{"compound": "La2Ir4CuGe3", "space_group": "P-4m2, #115", "method": "r²SCAN", "magnitude of the Cu quadrupole coupling constant [MHz]": 6.77, "highest ν_NQR(Cu) [MHz]": 3.39}
{"compound": "RhPt4", "space_group": "I4/m", "method": "r²SCAN", "Rh 4d contribution to N(EF) in states per eV per Rh atom": 1.39, "Pt 5d contribution to N(EF) in states per eV per Pt atom": 1.16}
{"compound": "Ca3Au4Bi", "space_group": "R-3m, #166", "method": "r²SCAN", "shortest Ca–Au distance [Å]": 2.98, "shortest Au–Bi distance [Å]": 3.18}
{"compound": "LaTaB4", "space_group": "P6/mmm", "method": "r²SCAN", "nearest-neighbour spacing d(B–B) [Å]": 1.81, "shortest Ta–B distance [Å]": 2.45, "shortest La–B distance [Å]": 2.90}
{"compound": "Cs2Mn(CO3)2", "space_group": "R-3m, #166", "method": "r²SCAN+U", "E_above_hull [meV/atom]": 37, "crystal density [g cm⁻³]": 4.21}
{"compound": "ThAuSi", "space_group": "P-6m2, #187", "method": "r²SCAN", "plasma frequency ωp [eV]": 3.49, "RMS Fermi velocity [×10⁵ m/s]": 3.69, "bulk resistivity × electron mean free path [×10⁻¹⁶ Ω m²]": 16.1, "minimum plasma frequency [eV]": 3.35, "max. plasma freq. [eV]": 3.76, "ρλ along the most favorable axis [×10⁻¹⁶ Ω m²]": 12.9}
{"compound": "Ba2Ga3Bi2", "space_group": "C2/m", "method": "r²SCAN+rVV10", "plasma frequency ωp [eV]": 3.54, "RMS Fermi velocity [×10⁵ m/s]": 6.87, "bulk resistivity × electron mean free path [×10⁻¹⁶ Ω m²]": 28.4, "minimum plasma frequency [eV]": 1.79, "max. plasma freq. [eV]": 4.20, "ρλ along the most favorable axis [×10⁻¹⁶ Ω m²]": 19.5}
{"compound": "ScNi2Al3", "space_group": "P6/mmm, #191", "method": "r²SCAN", "remark": "metallic, and in good metals electrons carry most of the heat", "ratio of bulk modulus to shear modulus": 1.57, "longitudinal acoustic velocity [km/s]": 7.26, "transverse acoustic velocity [km/s]": 4.26, "Debye sound velocity vD [km/s]": 4.72, "characteristic Debye temperature Θ [K]": 573, "theoretical minimum κL [W m⁻¹ K⁻¹]": 1.5}
{"compound": "C22H28Cl6O2Sn2", "space_group": "P-1, #2", "method": "r²SCAN+rVV10", "me* [m₀]": 2.50}
{"compound": "La2Mg2Zn15", "space_group": "R-3m, #166", "method": "r²SCAN", "real part of the dielectric function at 633 nm": -11, "imaginary part of the dielectric function at 633 nm": 36}
{"compound": "KNdP4O12", "space_group": "P21, #4", "method": "r²SCAN", "O 2p orbital occupancy per atom": 5.0, "oxygen 2p band centre (filled states only, valence band top at zero) [eV]": -2.78}
{"compound": "tetragonal Tl3PbBr5", "method": "r²SCAN+rVV10 shifted to the HSE06 gap", "n(0)": 2.32, "optical permittivity ε_opt": 5.37, "refractive index n (λ = 589 nm)": 2.45, "Δn (long-wavelength limit)": 0.018, "optical anisotropy Δn (589 nm)": 0.024, "V-number": 13}
{"compound": "Na3VO4·3H2O", "space_group": "R3, #146", "method": "r²SCAN shifted to the HSE06 gap", "no(589 nm)": 1.69, "index of refraction along c at a wavelength of 589 nm": 1.74}
{"compound": "HfZr2NiCu2In3", "space_group": "Amm2, #38", "method": "r²SCAN", "N(EF) with SOC [per eV per atom]": 0.41}
{"compound": "Cd(NH3)2I2", "space_group": "C2/m", "method": "r²SCAN+rVV10 shifted to the HSE06 gap", "n(0)": 1.89, "optical permittivity ε_opt": 3.59, "refractive index n (λ = 589 nm)": 1.95, "Δn (long-wavelength limit)": 0.110, "optical anisotropy Δn (589 nm)": 0.125, "V-number": 24}
{"compound": "C5H9NO2", "space_group": "P212121, #19", "method": "r²SCAN+rVV10", "N 2p orbital occupancy per atom": 4.2, "nitrogen 2p band centre (filled states only, valence band top at zero) [eV]": -5.20}
{"compound": "K2PbF6", "space_group": "P-3m1", "method": "r²SCAN", "shortest Pb–F distance [Å]": 2.07, "shortest K–F distance [Å]": 2.75}
{"compound": "NiCoSe4", "space_group": "P2/m, #10", "method": "r²SCAN+rVV10", "reflectivity at 450 nm [%]": 52, "reflectivity at 550 nm [%]": 56, "reflectivity at 633 nm [%]": 55, "reflectivity at 650 nm [%]": 55}
{"compound": "laitakarite (Bi4Se3)", "method": "r²SCAN+rVV10", "real part of the dielectric function at 633 nm": 15, "imaginary part of the dielectric function at 633 nm": 19}
{"compound": "Sc8PtAg2", "space_group": "C2/m", "method": "r²SCAN", "Sc 3d contribution to N(EF) in states per eV per Sc atom": 0.48, "Pt 5d contribution to N(EF) in states per eV per Pt atom": 0.13, "Ag 4d contribution to N(EF) in states per eV per Ag atom": 0.037}
{"compound": "Hf3N4", "space_group": "Pnma, #62", "method": "r²SCAN", "calculated spin-orbit-corrected direct band-gap energy [eV]": 1.37, "expt.": "Hf3N4 (I-43d): band gap = 2.05 eV (soft X-ray absorption and emission spectroscopy)"}
{"compound": "La3IrSn", "space_group": "Pnma", "method": "r²SCAN", "La 5d orbital occupancy per atom": 2.1, "centroid of the occupied La 5d PDOS (EF = 0) [eV]": -2.03, "La 4f orbital occupancy per atom": 0.2, "centroid of the occupied La 4f PDOS (EF = 0) [eV]": -1.89, "Ir 5d orbital occupancy per atom": 7.9, "centroid of the occupied Ir 5d PDOS (EF = 0) [eV]": -2.86}
{"compound": "C16H10N4", "space_group": "C2, #5", "method": "r²SCAN+rVV10", "stiffness matrix element C46 [GPa]": 1.4}
{"compound": "PdPt5Zn6", "space_group": "P2/m, #10", "method": "r²SCAN", "density of states at the Fermi energy [per eV per atom]": 0.19}